rev-vdW-DF2 gives Ge<sub>2</sub>BiSbSe<sub>5</sub> (R3m, rhombohedral) (+1% biaxial strain in the (0001) plane) a volume of 27 Å³ per atom. PBE+rVV10L gives W<sub>2</sub>MoSi<sub>6</sub> (Fmmm, orthorhombic) a volume of 14 Å³ per atom. PBEsol gives GeSb<sub>2</sub>Se<sub>4</sub> (I-4m2, tetragonal) (at 1 GPa) a volume of 25 Å³ per atom. SCC-DFTB (tight binding) gives hcp Ag (P63/mmc) (-0.75% biaxial strain in the (11-20) plane) a volume of 19 Å³ per atom. Experiment gives unstrained Ag (P63/mmc) a volume of 17.81 Å³/atom (diffraction). LDA predicts that IrPtSi<sub>2</sub> (P2<sub>1</sub>/m, monoclinic) (+2% biaxial strain in the (010) plane) has a volume of 15 Å³ per atom. PBEsol predicts that Fe<sub>4</sub>Co (Fmmm, orthorhombic) has a volume of 11 Å³ per atom. SevenNet-0 (machine-learned potential) gives AuIn<sub>3</sub> (P6<sub>3</sub>/mmc, hexagonal) a volume of 27 Å³ per atom. GFN1-xTB (tight binding) gives TaW<sub>2</sub>MoSe<sub>8</sub> (Pmm2, orthorhombic) a volume of 19 Å³ per atom.